According to r2SCAN+D4, rhombohedral chlorine cyanide (CNCl) (space group No. 160) has a volume per atom of 19.7 Å3/atom. Experimentally, CNCl (Pmmn) has a volume of 21.63 Å³/atom (diffraction).
At the LDA level, Th7Co3 (space group P63mc) shows a total magnetic moment per atom of 0.00 μ_B/atom.
According to r2SCAN, tetragonal Ra2LaBiO6 (space group No. 87) has a density ρ of 8.45 g/cm³, an energy above the lowest-energy combination of other phases of -100 meV per atom and a cohesive energy of 5.17 eV atom⁻¹.
At the r2SCAN+rVV10 level, rhombohedral bismuth iodide (space group No. 148) (spin-restricted) shows a density ρ of 5.70 g/cm³ and a cohesive energy of 2.24 eV atom⁻¹. As measured, BiI3 (R-3) has a cohesive energy of 1.62 eV per atom (heats of formation). As measured, BiI3 (trigonal, D0_5 type, R-3) has a density of 5.778 g/cm³.
According to r2SCAN+rVV10, monoclinic V6SeS11 (space group No. 6) has an E_f of -1.02 eV atom⁻¹.
At the r2SCAN+D4 level, orthorhombic nitryl chloride (NO2Cl) (space group No. 19) shows an E_f of -0.17 eV atom⁻¹.
At the r2SCAN+rVV10 level, YC7I2 (space group C2/m) shows a density ρ of 4.09 g/cm³, a cohesive energy of 6.56 eV atom⁻¹ and a total DOS at the Fermi energy of 0.14 per eV per atom.
At the r2SCAN+rVV10 level, triclinic AgCdUCl6 (space group No. 2) shows a highest magnetic moment on any atom of 2.70 Bohr magnetons, a magnetic polarization J of 0.17 T and a lowest energy among non-FM spin configurations, referenced to FM of 1 meV per magnetic atom.
At the PBE level, hexagonal VZn2 (space group No. 191) shows a highest magnetic moment on any atom of 1.85 Bohr magnetons, a magnetic polarization J of 0.00 T, an absolute spin polarisation at the Fermi level of 0.0 % and a lowest energy among non-FM spin configurations, referenced to FM of -149 meV per magnetic atom.
According to r2SCAN, orthorhombic Fe2SnS4 (space group No. 65) has an E_f of -0.48 eV atom⁻¹.
According to r2SCAN+rVV10, monoclinic thallium trichloride (TlCl3) (space group No. 12) has a bulk modulus of 15 GPa.
According to r2SCAN, tetragonal CaIr4Ga4 (space group No. 139) has a density ρ of 12.42 g/cm³, a cohesive energy of 5.23 eV atom⁻¹ and a total DOS at the Fermi energy of 0.314 per eV per atom.